DFT results

MACE-MPA-0+D3(BJ) (machine-learned potential) run on ZrLi2K2Se4 (C2/m) finished: formation energy from the elements = -1.39 eV per atom
SOGGA run on V4GaC2As (P-6m2) finished: formation energy from the elements = -0.62 eV per atom
DFT (r2SCAN) run on Al2MgSr (R3m) finished: formation energy from the elements = -0.09 eV per atom
r2SCAN+rVV10 run on PdCoP (P4/nmm) finished: formation energy from the elements = -0.58 eV per atom
PET-OMat-S (machine-learned potential) run on Cu2GeSTe2 (Imm2) finished: formation energy from the elements = -0.15 eV per atom
PET-MAD-S 1.6 (machine-learned potential) run on MoW2TaN4 (Amm2) finished: formation energy from the elements = -0.53 eV per atom
RPA@r2SCAN run on TaCaN2 (R-3m) (remark: doubtful: it includes the strain energy of another functional's geometry) finished: formation energy from the elements = -1.28 eV per atom; vs measured: formation enthalpy = -643.7 kJ/mol, or -1.668 eV/atom (powder, high-temperature oxide melt drop solution calorimetry)
RPA@PBEsol run on TiCu2Ru (F-43m) (remark: doubtful: it includes the strain energy of another functional's geometry) finished: formation energy from the elements = -0.10 eV per atom
RPA@r2SCAN run on V2TiSi2C5 (P3m1) finished: formation energy from the elements = -0.02 eV per atom
PET-OMAD-S (machine-learned potential) run on In2Ti3Hf3 (C222) finished: formation energy from the elements = -0.15 eV per atom
MACE-MPA-0 (machine-learned potential) run on NbRbO3 (R3m) finished: formation energy from the elements = -2.52 eV per atom
HSE06+D3(BJ) run on NbTa3Se8 (R-3m) finished: formation energy from the elements = -0.89 eV per atom